Calculated properties

Li4H2O2BrCl (Pm) was studied in DFT (PBEsol), where its conduction-band effective mass equals 0.47 mₑ. Li2ZnSnTe4 (I-42m) was studied in BEEF-vdW, where its theoretical min. direct gap equals 0.569 eV. In the lab, MgZnO2 (alloy, P63mc) shows a band gap of 4.5 eV (film). MgZnO2 (P4/nmm) (at 3 GPa) was studied in DFT (PBEsol), where its theoretical min. direct gap equals 3.104 eV. ZrRh (Pnma) (on the lattice of ZrAl) was studied in hybrid DFT (HSE06), where its electronic DOS in a window of about ±0.2 eV centered on the Fermi energy equals 0.449 states/eV per atom. ScAlTa2O8 (Imm2) was studied in hybrid DFT (HSE06) (remark: without LO-TO splitting), where its ω_max(Γ) equals 877 cm-1. SrGa₃Si (I4mm) was studied in DFT (r2SCAN) (remark: doubtful: two programs disagree under PBEsol), where its avg. NN distance rNN equals 2.696 Å and its c lattice constant equals 10.03 Å. Measurements on PbBr2 (Pnma) at ambient pressure find a volume of 30.32 Å³/atom (diffraction). Within PET-OMAD-S (machine-learned potential), cotunnite-type lead bromide (4 GPa) is found to have a cell volume per atom of 26.5 Å³ per atom. Within DFT (PBEsol), Zr₂Sn (I4/mmm) is found to have a cell volume per atom of 21.8 Å³ per atom. CsNaAg₂Se₂ (P3̄m1) was studied in M05-2X, where its theoretical band gap equals 3.63 eV. Within MACE-MPA-0 (machine-learned potential), V₂Ni₂GeSi (P4mm) is found to have a cell volume per atom of 12.5 Å³ per atom. Ta₃W₂Ni (P4/mmm) was studied in r²SCAN+rVV10, where its cell volume per atom equals 15.9 Å³ per atom. Within DFT (PBEsol), BaMgZn2Al2 (P-3m1) is found to have an elastic constant C33 of 79.57 GPa, an elastic constant C44 of 25.68 GPa, a direction-averaged Drude plasma frequency of 4.193 eV, a ħω_p,ab of 4.389 eV, a Drude plasma frequency for light polarized along c of 3.771 eV and a ρ0λ averaged over transport directions of 17.23 10⁻¹⁶ Ω m². BaSrSnO4 (Cmcm) was studied in rigid-ion Morse (force field), where its cell volume per atom equals 15.7 Å³ per atom. Within hybrid DFT (HSE06), α-VIr (uniaxially strained by -1.2% along [010]) is found to have a lowest zone-center optical phonon frequency (negative if imaginary) of 132.6 cm-1. NbTa₂W₃ (Cmm2) was studied in PET-OMAD-S (machine-learned potential), where its formation energy per atom equals -0.01 eV per atom. Within DSH, K₂SeI₄ (I4/mmm) is found to have a theoretical band gap of 3.28 eV.